Within EDIP (force field), 8H-carborundum (-2.4% equibiaxial strain in (11-20), other strain components zero) is found to have a ΔE vs. the undeformed cell of 20.98 meV/atom and an average in-plane stress (tensile positive) of -13.89 GPa. Sc4AlC2Pb (P-6m2) was studied in DFT (PBEsol) (remark: without LO-TO splitting), where its highest optical phonon frequency at Γ equals 557 cm-1. Within TM, Fe3Pt5CoNi (Pm) is found to have a D(E) averaged from about 0.2 eV below to about 0.2 eV above E_F of 0.702 states/eV per atom, a degree of spin polarisation around E_F of -46.46 % and a largest single-site spin moment (m_max) of 3.060 μB. Ag6Al6Ti (Immm, No. 71) was studied in DFT (PBEsol), where its mean atomic volume equals 17 Å³ per atom. Mg3TeSe2 (Immm) was studied in OFR2 (remark: doubtful), where its conduction-band effective mass equals 0.28 mₑ. Within hybrid DFT (HSE06), TiV2Cr (Immm) is found to have a theoretical E_g of 0.0 eV. Within DFT (r2SCAN), Ge2MoZr2 (P4/mbm, No. 127) is found to have a mean atomic volume of 18 Å³ per atom. Within hybrid DFT (HSE06), Au8Zn2Tl (C2/m) is found to have a mean atomic volume of 18 Å³ per atom. K4Ta3NbO12 (Im-3m) (+1% biaxial strain in the (111) plane) was studied in DFT (r2SCAN), where its ΔE vs. the undeformed cell equals 2.742 meV/atom and its average in-plane stress (tensile positive) equals 3.684 GPa. Zr2Co2Li (Immm) was studied in DFT (r2SCAN), where its power reflection coefficient at 589 nm equals 54.66 %, its index of refraction at 589 nm equals 3.266, its extinction coefficient at 589 nm equals 3.257, its index of refraction at 193 nm equals 0.867 and its extinction coefficient at 193 nm equals 2.256. Within MACE-MPA-0 (machine-learned potential), Ca2O8Ru3 (C2/m, No. 12) is found to have a minimum optical phonon frequency ω_min at the Γ point (imaginary modes negative) of 104.9 cm-1. Co5P5V4 (I-4, No. 82) was studied in DFT (r2SCAN), where its conduction-band effective mass equals 0.90 mₑ. Within SevenNet-l3i5 (machine-learned potential), Co3Ti (R-3m, No. 166) is found to have a heat of formation of -0.3 eV per atom. Within DFT (PBEsol), Co3IrNi (Imm2, No. 44) (+2% equibiaxial strain in (010), other strain components zero) is found to have a theoretical E_g of 0.0 eV. Within DFT (PBEsol), F6GaSb (R-3, No. 148) is found to have a heat of formation of -2.5 eV per atom. CoIr2Mo (Ama2, No. 40) was studied in PBEsol+DMFT, where its theoretical E_g equals 0.0 eV. Within rVV10, C8H18N2Te4 (C2/m, No. 12) (under biaxial strain of -0.75% in the (100) plane) is found to have a reciprocal of the direction-averaged inverse hole effective mass of 1.098 mₑ, a ΔE vs. the undeformed cell of 0.027 meV/atom and an average in-plane stress (tensile positive) of -0.068 GPa. Within hybrid DFT (HSE06), ordered Ga0.625Al0.375Sb0.75As0.25 (Cm, No. 8) is found to have a theoretical E_g of 1.2 eV. Within r2SCAN+D3(BJ), CO2-III (Cmce) is found to have a conduction-band effective mass of 0.71 mₑ. Within hybrid DFT (HSE06), MoSnTe4 (Cmc21) is found to have a magnetic moment of 0.2 μ_B/atom. Co9FeNi2 (P3m1, No. 156) was studied in hybrid DFT (HSE06), where its theoretical E_g equals 0.0 eV. tetragonal SrHfO3 (I4/mcm) was studied in DFT (PBEsol), where its mean atomic volume equals 13 Å³ per atom. Within PET-OMat-S (machine-learned potential), FeMn3Pd3 (Cm, No. 8) (remark: not the ground state) is found to have a minimum optical phonon frequency ω_min at the Γ point (imaginary modes negative) of 78.18 cm-1. Al3VZr2 (R-3m, No. 166) (ferromagnetic configuration) was studied in DFT (PBEsol), where its single-crystal elastic constant C33 equals 245.0 GPa, its single-crystal elastic constant C44 equals 89.78 GPa, its largest single-site spin moment (m_max) equals 0.000 μB, its Poisson's ratio from the Hill-averaged bulk and shear moduli equals 0.228, its longitudinal acoustic velocity (polycrystalline average) equals 6.902 km/s and its transverse wave speed c_T in a polycrystalline solid equals 4.096 km/s. Within DFT (r2SCAN), caesium iodate (CsIO3) (R3m, No. 160) is found to have a minimum optical phonon frequency ω_min at the Γ point (imaginary modes negative) of 80.80 cm-1. ordered Ga0.625Al0.375Bi (Amm2, No. 38) was studied in DFT (r2SCAN), where its volumetric mass density equals 6.792 g cm⁻³, its average nearest-neighbor distance ⟨d_NN⟩ equals 2.751 Å, its cell length a equals 4.500 Å, its lattice constant b equals 17.98 Å, its c equals 12.70 Å and its mean bond length between the Bi site and its 4 nearest neighbours equals 2.753 Å. C12H24N2S2 (P-1) was studied in GW (G0W0@HSE06), where its theoretical smallest direct gap equals 5.043 eV. C14 Laves phase Cr2Ti (under biaxial strain of -2.25% in the (10-10) plane) was studied in DFT (PBEsol), where its mean atomic volume equals 13 Å³ per atom. When unstrained Cr2Ti (P63/mmc) is measured, the volume is 14.05 Å³/atom (diffraction). ZrRuCo4 (F-43m) was studied in SevenNet-0 (machine-learned potential) (remark: without LO-TO splitting), where its highest optical phonon frequency at Γ equals 325 cm-1. Br6CdK2Sn (R3, No. 146) was studied in PET-OMAD-S (machine-learned potential), where its minimum optical phonon frequency ω_min at the Γ point (imaginary modes negative) equals 37.84 cm-1. Within DFT (r2SCAN), Sr2BaBN3 (P4/mmm) is found to have a volumetric mass density of 4.536 g cm⁻³, an average nearest-neighbor distance ⟨d_NN⟩ of 2.023 Å, a cell length a of 3.954 Å, a c of 8.558 Å and a mean bond length between the Ba site and its 6 nearest neighbours of 2.840 Å. Cu8V (I4/mmm, No. 139) (uniaxial [001] strain of +3%) was studied in DFT (r2SCAN) (remark: not the ground state), where its D(E) averaged from about 0.2 eV below to about 0.2 eV above E_F equals 0.420 states/eV per atom, its degree of spin polarisation around E_F equals 21.91 %, its largest single-site spin moment (m_max) equals 2.103 μB, its ΔE vs. the undeformed cell equals 3.019 meV/atom and its uniaxial stress (+ tensile, − compressive) equals 2.974 GPa.